DFT results

BaLaCu2Zn2 (P-3m1) | PET-OMAD-S (machine-learned potential) (remark: doubtful: it relaxed to a cell whose proportions differ from the given one's by over 8%) | incompressibility 45 GPa
BiSb₃STe₅ (Pm), +1.2% strain applied along the [001] axis | vdW-DF-cx | theoretical lowest direct band-gap energy E_dir 0.212 eV
InAl2NP2 (I-4m2) | WC | cell volume per atom 17.7 Å3/atom
AlPd₃Pt₄ (I4/mmm) | r2SCAN | lowest optical-branch frequency at the BZ center (negative for an imaginary mode) 72.55 cm-1
Ga₂AuCu₃Ca₄ (Cm) | HSE12s | theoretical bandgap 0.00 eV
Hf2TaWC4 (I4/mmm) | HSE06 (remark: doubtful: it includes the strain energy of another functional's geometry) | formation energy -0.65 eV atom⁻¹
β-CuPd, P = 4 GPa | LDA | cell volume per atom 12.4 Å3/atom [experiment: CuPd (Pm-3m) at ambient pressure: volume = 13.34 Å³/atom (diffraction)]
delafossite silver indium oxide (R-3m), uniaxial ε_[1-100] = +2.4%, ε_⊥ = 0 | GLLB-SC | theoretical lowest direct band-gap energy E_dir 1.975 eV [experiment: unstrained AgInO2 (3-layer polytype, R-3m): smallest direct gap = 3.0 eV (powder, diffuse reflectance)]
CaAl2C2 (P-3m1), at 4 GPa | PBEsol | theoretical lowest direct band-gap energy E_dir 1.879 eV
CuBO2 (C2/m) | PBEsol | lowest optical-branch frequency at the BZ center (negative for an imaginary mode) 131.2 cm-1 | mean phonon thermal conductivity κ_ph at a temperature of 300 K 37.99 W/m·K | mean phonon thermal conductivity κ_ph at 300 K, excluding phonon-isotope scattering 38.86 W/m·K
AgCuAsO4 (I-4) | PBEsol | formation energy -0.78 eV atom⁻¹
GaBi₃O (Pm-3m) | PBEsol | density of states within about 0.2 eV of the Fermi energy 0.851 states/eV per atom
Hf₂SnS₂Se₄ (C2) | r²SCAN+D3(BJ) | formation energy -1.22 eV atom⁻¹
Al₃As₂P (Imm2) | PBEsol | cell volume per atom 22.0 Å3/atom
MgCaAsI (R-3m), same cell size and shape as CaMgSbI | mBEEF | theoretical lowest direct band-gap energy E_dir 2.673 eV
Si3N (P6322) | HSE06 | density of states within about 0.2 eV of the Fermi energy 0.361 states/eV per atom
ZnCuPt₂ (Pmm2) | r2SCAN | formation energy -0.32 eV atom⁻¹
MgAl₂O₄ (magnesium aluminum oxide) (Imma) | GAM | formation energy -2.37 eV atom⁻¹ [experiment: MgAl2O4 (spinel, Fd-3m): formation enthalpy = -2288 kJ/mol (298 K)]
Ca₅B₃O₉F (Cm), uniaxial ε_[010] = +1.5%, ε_⊥ = 0 | HSE06+BSE | refractive index at 589 nm including excitonic effects 1.748
ordered Mo₀.₇₅W₀.₂₅O₃ (Cm), (001) plane strained biaxially by +1.2% | HISS | theoretical bandgap 3.27 eV
In2Ga4P3Sb3 (P3m1) | PET-OMat-S (machine-learned potential) | cell volume per atom 27.2 Å3/atom
GaMn₂Cr (Fm-3m) | PET-OMat-S (machine-learned potential) | lowest optical-branch frequency at the BZ center (negative for an imaginary mode) 161.6 cm-1
AgNb₈ (I4/mmm), (001) plane strained biaxially by +1% | GFN1-xTB (tight binding) | strain energy 1.024 meV atom⁻¹ | mean biaxial stress (tension positive) 0.837 GPa
TaNb₂HfC₄ (Pmm2) | OFR2 | cell volume per atom 11.4 Å3/atom